Simulation summary

| crystal | space group | system | theory | remark | result | measured |
|---|---|---|---|---|---|---|
| hexagonal Nb₂BAs | P6₃/mmc, no. 194 | - | HISS | - | softest optical mode frequency at q = 0 (negative if unstable) 134.9 cm-1 | - |
| hexagonal ordered W₀.₅Mo₀.₅S₂ | P-6m2, no. 187 | +4.5% biaxial strain in the (0001) plane | vdW-DF-cx | - | average volume per atom 18.9 Å³/atom | - |
| TaHf2MoCo2 | Fmm2 | - | r²SCAN | doubtful: two programs disagree under PBEsol | lattice constant c 8.626 Å | - |
| monoclinic VNi | P2₁/m, no. 11 | - | HSE06 | - | average volume per atom 11.5 Å³/atom | - |
| Fe3Ir | Pm-3n | - | PBEsol | without LO-TO splitting | top zone-centre optical mode 302 cm-1 | - |
| Al2Ga2P2AsSb | Pmm2 | - | HISS | without LO-TO splitting | top zone-centre optical mode 428 cm-1 | - |
| orthorhombic ordered Cd₀.₅Hg₀.₅S | Pmc2₁, no. 26 | - | HSE06 | - | average volume per atom 25.7 Å³/atom | - |
| orthorhombic Ti₂VSi₃ | Amm2, no. 38 | at 8 GPa | PBEsol | without LO-TO splitting | top zone-centre optical mode 438 cm-1 | - |
| triclinic ordered In₀.₅Ga₀.₅BiO₄ | P-1, no. 2 | - | PBEsol | - | ΔEf -1.22 eV/atom | - |
| tetragonal Sc₃PtIn₂ | P4/mmm, no. 123 | - | r²SCAN | - | softest optical mode frequency at q = 0 (negative if unstable) 52.35 cm-1 | - |
| rhombohedral Ba₃GeS₄O | R3m, no. 160 | - | HSE06 | - | calculated smallest direct gap 3.651 eV | Ba3GeS4O (orthorhombic antiperovskite-type, Pca21): band gap = 3.63 eV (powder, diffuse reflectance spectroscopy) |
| tetragonal LuCoSi | P4/nmm, no. 129 | - | LDA (VWN) | - | DOS near EF (about ±0.2 eV) 0.782 states/eV per atom | - |